DFT results

Formula  Symmetry  System  experiment  Theory  Remark  Result
UReB3  P63/mmc  +2.4% uniaxial strain along [11-20]  -  r²SCAN  -  lowest optical phonon frequency at Γ (imaginary shown as negative) 120.4 cm^-1
VWTa2Te8  P3m1, trigonal  (0001) in-plane biaxial strain of +1.6%, no out-of-plane cell relaxation  -  r2SCAN+rVV10  doubtful: the cells may be in different spin or electronic states, so their differences needn't come from the stated change  magnetic moment per atom 0.21 μB/atom
AlInCu2Se4  Aem2, orthorhombic  -  -  PET-OMAD-S (machine-learned potential)  -  atomic volume 22.7 A^3/atom
YAgCuPb  F-43m  -  -  HSE06  doubtful: it includes the strain energy of another functional's geometry  ΔH_f -0.28 eV atom⁻¹
C8H6N2S6  P2_1/c, monoclinic  -  -  rVV10  -  electron band mass 0.65 mₑ
Mg3AsCl3  Pm, monoclinic  -  -  revTPSS  -  electron band mass 0.33 mₑ
Ga3BN2P2  P3m1, trigonal  -  -  LAK  -  DOS within ~0.2 eV of E_F 0.039 states/eV per atom
Hg3Ru2Y  P6/mmm, hexagonal  -  -  GGA-PBEsol  without LO-TO splitting  ω_max(Γ) 225 cm^-1
NiCu4Si2S7  C2, monoclinic  at 1.5 GPa  -  r²SCAN  -  longest Ni–neighbour distance in the first coordination sphere 2.263 Å; ΔV/V_0 -1.638 %
FeCdC2O6  R-3, rhombohedral  -  -  SevenNet-0 (machine-learned potential)  -  lowest optical phonon frequency at Γ (imaginary shown as negative) 113.3 cm^-1
CdPt2Cr  P4/mmm, tetragonal  +2.4% axial strain in the [110] direction  -  TASK  -  magnetic moment per atom 0.00 μB/atom
Bi3In7As2Sb2  R3m, rhombohedral  -  -  r²SCAN  -  atomic volume 34.6 A^3/atom
Se2O  C2  -  -  r2SCAN+D3(BJ)  -  atomic volume 20.0 A^3/atom
Ge2Si11C  Imm2  -  -  AM05  -  DOS within ~0.4 eV of E_F 0.066 states/eV per atom
La4PTe2Se  P2/m  -  -  r²SCAN  -  mean bond length between the Se site and its 6 nearest neighbours 3.060 Å
RhCo2Ni  Pmm2  +1.5% biaxial strain in the (001) plane  -  GGA-PBEsol  -  magnetic moment per atom 1.21 μB/atom
TaYMgSrO6  F-43m, cubic  -  -  SevenNet-l3i5 (machine-learned potential)  -  ΔH_f -2.92 eV atom⁻¹
Al2MgGeN4  I-42m, tetragonal  -  -  SG4  without LO-TO splitting  ω_max(Γ) 717 cm^-1
Nb2LaKO6  I-42m, tetragonal  -  -  r²SCAN  -  DOS within ~0.2 eV of E_F 0.281 states/eV per atom
perovskite cadmium metastannate  -  -  band gap 3.0 eV (powder)  DSH  -  calculated smallest valence-to-conduction band gap at the same k-point 3.200 eV
yttrium pentaphosphide  P2_1/m, monoclinic  -  -  M06-2X  -  calculated E_gap 2.76 eV
InBN2  R3m, rhombohedral  -  -  GGA-PBEsol  -  lowest optical phonon frequency at Γ (imaginary shown as negative) 159.3 cm^-1
LaMn2GeSi  I4mm  -  -  GGA-PBEsol  -  DOS within ~0.2 eV of E_F 0.635 states/eV per atom; degree of spin polarisation around E_F -11.09 %; highest spin magnetic moment among all atomic sites 1.900 μB; magnetocrystalline anisotropy energy (MAE, easy axis positive) 0.368 meV/atom; magnetocrystalline anisotropy energy density (positive for an easy axis) 3.482 MJ/m³; orbital magnetic moment μ_L of the most magnetic species 0.027 μB
Zn3Cd3Se5Te  P3m1, trigonal  -  -  PET-MAD-S 1.6 (machine-learned potential)  -  B_0 51 GPa